DFT results

Formula; Symmetry; Case; Functional; Computed largest energy gap near the Fermi level [eV]; Computed HOMO-LUMO energy gap ΔE_HL [eV]; experimental value
RbAuI4O12; P1; neutral oxygen vacancy (site 3 of 6), 36-site supercell; HISS; 3.128; 3.128; undoped RbAuI4O12 (C2): band gap = 2.5 eV